First-principles data

crystal  symmetry  case  functional  remark  result  expt.
tetragonal MoO2(100) surface  -  11.7 Å thin film  DFT (PBEsol)  -  average DOS within approximately ±0.2 eV of the Fermi level 0.541 states/eV per atom; DOS spin polarization near EF 1.80 %; largest local magnetic moment (spin contribution) 1.712 Bohr magnetons  -
fluorite-type PtAl2  Fm-3m  Ge substituting for Al, 1 in 16  DFT (PBE)  doubtful: it includes the strain energy of another functional's geometry  substitutional energy 0.73 eV  -
ZnCd3Se4  I-42m  sheet, 2 layers  DFT-LDA  -  electron effective mass 0.22 m_0  -
ClLi  -  film with its surfaces parallel to the (110) planes, thickness: approx. 7 Å  HSE06@PBE  -  calculated lowest direct bandgap 6.391 eV  -
Pb3Sn(0001) surface  P63/mmc  8.5 Å thin film  DFT (PBE)  -  electron work function 3.87 eV  -
ordered BeSe0.5S0.5  P-4m2  -  DFT-LDA  -  enthalpy of mixing ΔH_mix from the F-43m end members BeSe and BeS 14.15 meV per atom  -
cubic GeMg2  -  -  WC  -  GH 45.78 GPa; E_VRH 107.6 GPa; single-crystal elastic constant C11 118.7 GPa; single-crystal elastic constant C12 23.41 GPa; single-crystal elastic constant C44 44.57 GPa; Poisson's ratio (Hill) 0.175  shear modulus = 46.8 GPa (Voigt average from measured stiffnesses), C11 = 117.9 GPa (sound velocities), C12 = 23 GPa (sound velocities), C44 = 46.5 GPa (sound velocities)
W4Al4BiSb3  Imm2  -  PET-OMat-S (machine-learned potential)  -  bulk modulus B0 145 GPa  -